Computed values

Q: What does HSE06 hybrid DFT give for Hg3 In2 Se6 (R3)?
A: The computed band gap is 0.9 eV.

Q: What does r2SCAN meta-GGA give for As23 Ir8 Ru1 (Pm)?
A: The atomic volume is 19 Å³ per atom.

Q: What does r2SCAN meta-GGA give for Ga1 Ge3 La2 Ni4 (P4̄m2)?
A: The net magnetization is 0.0 μB per atom.

Q: What does r2SCAN+rVV10, without spin-orbit coupling, averaged at 300 K, over all directions give for Mg4 O5 V1 (I4/m)?
A: The mean hole effective mass mh* is 21.41 m0.

Q: What does r2SCAN+rVV10 give for SrSn2As2 (R-3m)?
A: The K0 is 48 GPa.

Task: estimate the r2SCAN meta-GGA result for Hf2Zr3In3 (Immm).
Answer: atomic volume 22 Å³ per atom

Task: estimate the r2SCAN+rVV10 result for the (100) surface of RuNbO4 (I41md).
Answer: electron work function 5.9 eV

Q: What does r2SCAN+rVV10 give for the (30-32) surface of MgAuIn (P-62m)?
A: The surface energy σ is 0.9 J/m².

Task: estimate the r2SCAN+rVV10 result for Mo2 O11 V2 (R3̄m).
Answer: K0 67 GPa

Task: estimate the r2SCAN meta-GGA result for Zr30PtSn18Si5 (R-3m).
Answer: atomic volume 21 Å³ per atom

Q: What does r2SCAN meta-GGA give for the (1 1 2) surface of Ce1 Ge3 Rh1 (I4mm)?
A: The surface energy σ is 1.1 J/m².

Task: estimate the HSE06 hybrid DFT result for 2-MnP₄.
Answer: computed band gap 1.5 eV
When MnP4 (monoclinic 8-layer (8L), C2/c) is measured, the band gap is 0.28 eV (single crystal, thermal gap, twice the resistivity activation energy, resistivity vs temperature).

Task: estimate the r2SCAN meta-GGA result for Al1 V1 Zn2 (P4/mmm).
Answer: elastic shear modulus 87 GPa and E 203 GPa

Task: estimate the HSE06 hybrid DFT result for Ag1 In1 Se1 Te1 (I2₁2₁2₁).
Answer: computed band gap 0.9 eV

Q: What does HSE06 hybrid DFT give for Ge1 Li2 Mg1 O4 (Pc)?
A: The computed band gap is 5.9 eV.
When Ge1 Li2 Mg1 O4 (orthorhombic Pmn2_1, Pmn21) is measured, the band gap is 5.47 eV (powder, 300 K, diffuse reflectance spectroscopy).

Task: estimate the the study of a defect (r2SCAN, against HSE06's band edges) result for Sb_Se in Ge4 Se1 Sn1 Te4 (R3m).
Answer: E_f(defect) at EF = (EV + EC)/2 for the most favorable chemical potentials 0.51 eV

Q: What does RPBE give for Mg12 Nd1 (I4/mmm)?
A: The energy of hydrogen adsorption with the revised Perdew–Burke–Ernzerhof (RPBE) functional is -0.40 eV.

Q: What does r2SCAN+rVV10 give for PbY2Te4 (P2/m)?
A: The mass density is 5.99 g/cm3, the energy above the convex hull of competing phases is 34 meV per atom and the E_coh per atom is 4.41 eV atom⁻¹.

Q: What does r2SCAN+D4 give for S1 Sb2 Se2 (R3̄m) (orbitals: S Sb Se)?
A: The energy per unit area required to peel a layer from the bulk is 16.3 meV/Å², the proportion of sulfur s states at the top of the valence band of a free-standing single layer is 1 %, the monolayer VBM S(p) fraction is 24 %, the proportion of antimony s states at the top of the valence band of a free-standing single layer is 21 %, the monolayer VBM Sb(p) fraction is 1 % and the proportion of selenium s states at the top of the valence band of a free-standing single layer is 0.00 %.

Q: What does r2SCAN meta-GGA give for Ag1 Ba1 Sr2 (Pnma)?
A: The atomic volume is 46 Å³ per atom.

Task: estimate the r2SCAN+D4 result for the (2 0 1) surface of Bi1 Br4 Li1 (C2/m).
Answer: surface energy σ 0.2 J/m²

Q: What does r2SCAN meta-GGA give for the (0 1 0) surface of Li1 Nd1 O6 Sn2 (Pmc2₁)?
A: The surface energy σ is 1.5 J/m².

Q: What does HSE06 hybrid DFT give for LiAg7Ta4Nb4O24 (I4mm)?
A: The atomic volume is 12 Å³ per atom.

Q: What does r2SCAN meta-GGA give for Heᵢ in Au2 Pd5 Ta1 (I4/mmm)?
A: The binding energy of a single interstitial He atom is -3.30 eV, the volume change on inserting one He atom is 12.3 Å3 and the M_tot(host cell + one He atom) − M_tot(host cell) is 0.00 Bohr magnetons.

Q: What does r2SCAN meta-GGA give for Bi2 Si1 Ti4 (I4/mcm)?
A: The atomic volume is 20 Å³ per atom.

Task: estimate the r2SCAN meta-GGA result for Oᵢ in Mg4 Na1 P3 (R3̄m).
Answer: binding energy of a single interstitial O atom 2.51 eV, volume change on inserting one O atom 8.5 Å3 and M_tot(host cell + one O atom) − M_tot(host cell) 0.00 Bohr magnetons

Q: What does HSE06 hybrid DFT give for Bi2 Br1 Te1 (R3̄m)?
A: The computed band gap is 0.0 eV.

Task: estimate the r2SCAN meta-GGA result for the (0 0 1) surface of Pd1 Ru1 Zr4 (P4/mmm).
Answer: E_ads(H) from r2SCAN -0.863 eV

Task: estimate the HSE06 hybrid DFT result for Bi16 Hf1 O56 Sn15 (R3̄).
Answer: computed band gap 3.8 eV

Task: estimate the r2SCAN meta-GGA result for interstitial F in Ti2NbSn (Cmcm).
Answer: binding energy of a single interstitial F atom 2.20 eV, volume change on inserting one F atom 7.2 Å3 and M_tot(host cell + one F atom) − M_tot(host cell) 0.00 Bohr magnetons

Task: estimate the optB86b-vdW result for hexagonal GeSb₄Te₇ (P3̄m1).
Answer: net magnetization 0.0 μB per atom

Q: What does r2SCAN meta-GGA give for F6 Ge1 K2 (P6₃mc)?
A: The K0 is 29 GPa.